Simulation summary

RaO (space group P63/mmc); r2SCAN; V/N 22.7 Å³ per atom
trigonal CdSnTe2 (space group P3m1, trigonal); rVV10; V/N 38.0 Å³ per atom
Nb2RuCu (space group Fm-3m); PET-OMat-S (machine-learned potential); V/N 15.8 Å³ per atom
Mg3Al3Sb3SO2 (space group Cm); HSEsol; V/N 21.8 Å³ per atom
SbB3P2As2 (space group P3m1); rMS-RPBEl; V/N 15.8 Å³ per atom
monoclinic SnSc2GeO7 (space group Cm, monoclinic); MACE-MPA-0 (machine-learned potential); V/N 13.8 Å³ per atom
tetragonal Bi2CaBa4O2 (space group P4/mmm, tetragonal); HSE06; V/N 32.5 Å³ per atom
Sr5TeS3Se (space group Cm); r2SCAN; V/N 30.2 Å³ per atom
trigonal In4P2AsSb (space group P3m1, trigonal), -3% biaxial strain in the (0001) plane; GFN1-xTB (tight binding); V/N 27.6 Å³ per atom
tetragonal GaPtCoTi (space group I-4m2, tetragonal); MACE-MPA-0 (machine-learned potential); V/N 13.9 Å³ per atom
tetragonal Cu2MgSbS4 (space group I-42m, tetragonal); PET-OMat-S (machine-learned potential); V/N 21.7 Å³ per atom
rhombohedral AlInY2S6 (space group R3, rhombohedral); MACE-MPA-0+D3(BJ) (machine-learned potential); V/N 21.8 Å³ per atom
trigonal Al2Co2Si (space group P-3m1, trigonal), -1% uniaxial strain along [0001]; HSE06; V/N 12.4 Å³ per atom
K2NiF4-type dicalcium silicate, +2% biaxial strain in the (100) plane; HSE06; V/N 10.8 Å³ per atom; vs experimental value: unstrained Ca2SiO4 (P21/c): volume 12.32 Å³/atom (diffraction)
trigonal lithium hexafluorogermanate (space group P-31m, trigonal); optB88-vdW; V/N 10.0 Å³ per atom; vs experimental value: Li2GeF6 (P321): volume 10.48 Å³/atom (diffraction)
trigonal Al2GaAs3 (space group P31m, trigonal); PBEsol; V/N 22.8 Å³ per atom
Ru6GeSi2 (space group P-62m); r2SCAN; V/N 13.7 Å³ per atom
monoclinic GaAl3N3P (space group Cm, monoclinic); PBEsol; V/N 12.8 Å³ per atom
Mg5SSe4 (space group R3m); SevenNet-l3i5+D3(BJ) (machine-learned potential); V/N 25.1 Å³ per atom
Pt2PdAu3 (space group P-3m1); PET-OMAD-S (machine-learned potential); V/N 15.8 Å³ per atom
RbLiCdF6 (space group P312); r2SCAN; V/N 16.9 Å³ per atom
cubic SnSrBa (space group F-43m, cubic); HSE06; V/N 46.6 Å³ per atom
CaSn3Se4 (space group Pm-3m); HSE06; V/N 27.0 Å³ per atom
tetragonal PtMgSrGe2 (space group I-4m2, tetragonal), +2.25% biaxial strain in the (001) plane; HSE12; V/N 21.0 Å³ per atom